| Crystal | Space group | System | Functional | Remark | Result | experimental value |
|---|---|---|---|---|---|---|
| Mg$_{6}$SeTe$_{5}$ | R3, no. 146 | +3% biaxial strain in the (10-10) plane, other dimensions held | rev-vdW-DF2 | - | calculated minimum direct energy gap 1.906 eV | - |
| Ga$_{3}$B$_{2}$As$_{5}$ | I$\bar{4}$m2, no. 119 | - | r2SCAN | - | calculated minimum direct energy gap 0.484 eV | - |
| TiSnPtS$_{6}$ | R3, no. 146 | +1.2% biaxial strain in the (0001) plane | LDA | - | calculated minimum direct energy gap 0.688 eV | - |
| cubic zinc telluride | - | -1.5% biaxial strain in the (001) plane, other dimensions held | DD-RSH-CAM | - | calculated minimum direct energy gap 2.756 eV | unstrained ZnTe (F-43m): band gap = 2.3 eV (300 K) |
| InGa2AlAs4 | Pmm2 | - | GW (G0W0@PBEsol) | - | calculated minimum direct energy gap 1.166 eV | - |
| Ga$_{5}$Al$_{2}$SbAs$_{6}$ | R3m, no. 160 | +3% uniaxial strain along [11-20] | HISS+SOC | - | calculated minimum direct energy gap 0.622 eV; E$_{strain}$ 8.196 meV atom⁻¹; uniaxial stress σ (positive in tension) 3.681 GPa | - |
| LiCdGaTe$_{3}$ | Cm, no. 8 | - | HSE06 | - | calculated minimum direct energy gap 1.664 eV | - |
| Sn$_{2}$PtS$_{3}$Se$_{3}$ | P3m1, no. 156 | +1.2% uniaxial strain along [0001] | rVV10 | doubtful: the gap is so narrow that the bands may be crossed or inverted | calculated minimum direct energy gap 0.900 eV | - |
| Ba2STe | R3m | - | HSE06 | - | calculated minimum direct energy gap 3.219 eV | - |
| Ba3AsBr3 | Pm-3m | - | PBEsol | - | calculated minimum direct energy gap 0.780 eV | - |
| Ca4Bi2O | I4/mmm | +4.5% shear strain between [100] and [001] | HSE06 | - | calculated minimum direct energy gap 1.784 eV; E$_{strain}$ 4.582 meV atom⁻¹; shear stress τ 1.225 GPa | - |
| Ba$_{4}$Y$_{3}$LuO$_{10}$ | Cm, no. 8 | - | PBEsol | - | calculated minimum direct energy gap 2.716 eV | - |
| Mo2S2SeTe | Cm | -2% biaxial strain in the (100) plane | HSE06+D3(BJ) | - | calculated minimum direct energy gap 1.663 eV; E$_{strain}$ 12.66 meV atom⁻¹; mean biaxial stress (tension positive) -5.657 GPa | - |
| NBrCl | P-1 | +0.8% biaxial strain in the (100) plane | GW (G0W0@HSE06) | - | calculated minimum direct energy gap 5.092 eV | - |
| CsNaNb2O6 | Pm | - | HSE06 | - | calculated minimum direct energy gap 4.103 eV | - |
| Zn$_{5}$S$_{2}$Se$_{3}$ | Imm2, no. 44 | +2.4% uniaxial strain along [010] | HSE06 | - | calculated minimum direct energy gap 2.602 eV | ZnS0.4Se0.6 (alloy, F-43m): band gap = 2.83 eV (film, optical transmittance) |
| SrLa$_{2}$TiO$_{6}$ | C2/m, no. 12 | - | SCAN+rVV10 | - | calculated minimum direct energy gap 3.734 eV | - |
| BaZnF4 | Cmcm | - | HSE06 | - | calculated minimum direct energy gap 6.918 eV | - |
| CuLaO2 | R-3m | - | HSE06 | - | calculated minimum direct energy gap 3.796 eV | - |
| NaGaSe$_{2}$ | I$\bar{4}$2d, no. 122 | - | B3LYP | doubtful: it relaxed to a cell whose proportions differ from the given one's by over 8% | calculated minimum direct energy gap 2.959 eV | - |
| HfPtSSe$_{3}$ | P3m1, no. 156 | - | HSE06+D3 | - | calculated minimum direct energy gap 1.685 eV | - |
| FrTl$_{2}$NbS$_{4}$ | I$\bar{4}$2m, no. 121 | -1.6% uniaxial strain along [110] | HSE06 | - | calculated minimum direct energy gap 3.317 eV | - |
| SiSSe | C2/m, no. 12 | at 2 GPa | TASK | - | calculated minimum direct energy gap 3.767 eV | - |
| K$_{3}$TeO$_{4}$Cl | P$\bar{4}$3m, no. 215 | - | HSE06 | - | calculated minimum direct energy gap 5.093 eV | - |
| platinum monosulfide | P4$_{2}$/mmc, no. 131 | at 3 GPa | HSEsol | - | calculated minimum direct energy gap 1.836 eV | PtS (tetragonal, B17, P42/mmc): band gap = 0.64 eV (polycrystal, thermal gap, p-type) |
| AuLiCuPSe$_{4}$ | I$\bar{4}$, no. 82 | +1% uniaxial strain along [001] | SCAN0 | - | calculated minimum direct energy gap 2.416 eV; E$_{strain}$ 0.156 meV atom⁻¹; uniaxial stress σ (positive in tension) 0.339 GPa | - |
| CuInGa$_{4}$S$_{8}$ | P$\bar{4}$2m, no. 111 | on the lattice of CuInGa4Se8 | HSE06 | - | calculated minimum direct energy gap 1.610 eV | - |
| Rb$_{2}$Li$_{2}$ThO$_{4}$ | C2/m, no. 12 | +1.5% biaxial strain in the (010) plane | AM05 | - | calculated minimum direct energy gap 3.597 eV | - |
| RbCsSe | P4/nmm | - | PBEsol | - | calculated minimum direct energy gap 1.734 eV | - |
| BiAsSeTe$_{2}$ | R$\bar{3}$m, no. 166 | on the lattice of BiSbSeTe2 | HSE06 | - | calculated minimum direct energy gap 0.619 eV | - |
| ScLiS$_{2}$ | R3m, no. 160 | - | mBJ | - | calculated minimum direct energy gap 3.153 eV | - |
| MgZnCd$_{2}$Te$_{4}$ | Cm, no. 8 | +3% biaxial strain in the (010) plane, other dimensions held | r2SCAN | - | calculated minimum direct energy gap 1.287 eV | - |